Within r2SCAN+rVV10, niobium dioxide bromide (NbO₂Br) [Pmn2₁] is found to have a heat of formation of -2.21 eV/atom.
TaVO5 [P4/nmm] was studied in r2SCAN meta-GGA, where its ρ equals 5.62 g/cm3 and its atomization energy per atom equals 6.64 eV/atom.
Within vdW-DF3-opt2, La2PBr2 [P-3m1] is found to have a mean atomic volume of 30.9 Å³/atom.
Within r2SCAN meta-GGA, HO₄Sb₂ [P1] is found to have a ρ of 5.30 g/cm3 and an atomization energy per atom of 3.98 eV/atom.
Within r2SCAN, with faces that PET-OMat relaxed and DFT didn't, CdO₄Y₂ [Fd3̄m] is found to have an E_f of a 5 nm particle (ML-relaxed slabs, no DFT relaxation) of -2.918 eV/atom.
+0.315%-strained Si with [As] = 1.3 × 10¹⁴ cm⁻³ was studied in VASP (r2SCAN) (remark: the next with an even envelope), where its next-level splitting equals 5.12 meV.
Within r2SCAN meta-GGA, LaOF [F-43m] is found to have a heat of formation of -4.13 eV/atom. In the lab, LaOF (R-3m) shows a formation enthalpy of -1211 kJ/mol (powder, 298 K, oxide melt drop solution calorimetry).
NaBOTe [Cmc21] was studied in HSE06 hybrid DFT, where its calculated band gap equals 2.42 eV.
AlB₃CdFe₃ [Cmcm] was studied in r2SCAN meta-GGA, where its heat of formation equals -0.20 eV/atom.
ScSe₃ [P2₁/m] was studied in vdW-DF-cx, where its ρ equals 5.17 g/cm3, its E_compound − E_competing phases equals 103 meV/atom and its DOS(E_F) equals 0.46 per eV per atom.
Pd₆SbSr₂ [C2/m] was studied in r2SCAN meta-GGA, where its G-modulus equals 28 GPa and its Young's modulus of elasticity equals 77 GPa.
Within r2SCAN meta-GGA, a neutral V_Cd center in AsCdK [P4/nmm] (Cd-rich regime) is found to have a defect formation enthalpy ΔH_f of 1.59 eV.
Within HSE06 hybrid DFT, Al2CO [R-3m] is found to have a mean atomic volume of 11.5 Å³/atom.
Within r2SCAN meta-GGA, the (101) face of CaScSi [Pnma] is found to have a work function φ of 2.85 eV.
Within r2SCAN+rVV10, BaCd₂Sb₂ [P3̄m1] is found to have a net spin moment of 0.00 μB per atom.
anti-K2NiF4-type Br₂K₄O was studied in HISS, where its calculated E_g (HISS) equals 2.81 eV and its calculated E_g^dir − E_g (HISS) equals 0.00 eV.
Within r2SCAN+rVV10, BiIO₆ [R3̄] is found to have a heat of formation of -0.47 eV/atom.
BaNi₂P₂ [I4/mmm] was studied in DFT (PBE), where its net spin moment equals 0.00 μB per atom.
The (0001) face of AcGePd [P6₃/mmc] was studied in r2SCAN meta-GGA, where its surface energy σ equals 1.28 J/m^2.
Within r2SCAN meta-GGA, the (111) face of AcRh₂ [Fd3̄m] is found to have a work function φ of 2.71 eV.
N₃WY [Ima2] was studied in r2SCAN meta-GGA, where its mean atomic volume equals 12.1 Å³/atom.
Within DFT (PBE), cubic antiperovskite Ba3SbN [Pm-3m] is found to have a ρ of 5.39 g/cm3, an E_compound − E_competing phases of 58 meV/atom, an atomization energy per atom of 3.54 eV/atom and a DOS(E_F) of 0.06 per eV per atom.
Within DFT (PBE), the (211) face of antiperovskite CInLa₃ is found to have a surface energy σ of 0.86 J/m^2.
Within RPBE, the (101) face of ErRuSi [Pnma] (remark: on (101), nearest to Ru and Si) is found to have a dissociative adsorption barrier of gas-phase N₂ (RPBE) of 0.50 eV, a RPBE activation energy for N₂* dissociation of 1.29 eV, a N₂ dissociation TS energy (RPBE) of 0.50 eV and a final-state energy E_FS for N₂ dissociation (adjacent fragments, RPBE) of -0.79 eV.